DFT results

| crystal | space group | system | theory | calculated band gap [eV] | experiment |
|---|---|---|---|---|---|
| CuAuIn4 | P4/mmm, #123 | - | HSE06 | 0.00 | - |
| Mg2Cd2Hg2Te5S | C2, #5 | - | HSEsol | 1.24 | - |
| AlTe | C2/m, #12 | - | TASK | 1.85 | - |
| ordered Al0.25Ga0.75P | P3m1, #156 | - | HSE06 | 2.18 | - |
| CaO2 | Immm, #71 | - | PBE0-1/3 | 5.78 | - |
| MgHfIrGa | F-43m | - | M05 | 2.57 | - |
| PtZnIn | F-43m | - | SG4 | 0.00 | - |
| ordered Si0.25Ge0.75 | R3m, #160 | -1.5% biaxial strain parallel to (0001) | AK13 | 1.14 | - |
| ZrNiGe half-Heusler | - | (001) in-plane biaxial strain of +3%, no out-of-plane cell relaxation | HSE06 | 0.61 | - |
| Hf2Mn3Ga | R-3m, #166 | - | HISS | 0.00 | - |
| Zn6HfO8 | Fm-3m | - | HSE06 | 2.98 | - |
| LiAgIn2S4 | I-4 | on the lattice of LiAgGa2S4 | DD-r2SCANH | 3.18 | - |
| Hf2Ta2CN3 | P4mm, #99 | keeping the Hf2Zr2CN3 lattice | revTPSS | 0.00 | - |
| Cd2BeS2Te | I-4m2, #119 | - | PBEsol | 0.59 | - |
| rock salt LiF | - | - | PBEsol | 9.05 | band gap 13.7 eV (single crystal, optical absorption) |
| ScZrW4 | F-43m | -2.25% biaxial strain in the (111) plane, other dimensions held | LDA | 0.00 | - |
| AgTlGeF6 | P312 | -3% biaxial strain in the (0001) plane | DD-r2SCANH | 7.71 | - |
| MgLaNi2Bi2 | P-3m1, #164 | - | AM05 | 0.00 | - |
| KCu3S2 | P-3m1 | - | DSH | 3.39 | KCu3S2 (C2/m): band gap 1.46 eV (powder, UV-vis absorption) |
| alpha-Sn | - | -1.2% biaxial strain parallel to (001) | r2SCAN+rVV10 | 0.00 | unstrained Sn (Fd-3m): band gap 0 eV (at an unstated temperature) |
| tetragonal SiS2 | I-42d | -4.5% uniaxial strain along [001], other dimensions held | PBEsol | 2.74 | - |
| Cu2Bi2O2SSe | P4mm, #99 | [001] axis strained by +2.4%, remaining dimensions unchanged | HSE06+D3(BJ) | 1.39 | unstrained BiCuOS0.5Se0.5 (alloy, P4/nmm): band gap 0.89 eV (infrared diffuse reflectance) |
| CdTi2C | R3m, #160 | - | HSE12 | 0.00 | - |
| InAl4As4Sb | I-4m2, #119 | - | r²SCAN | 1.34 | - |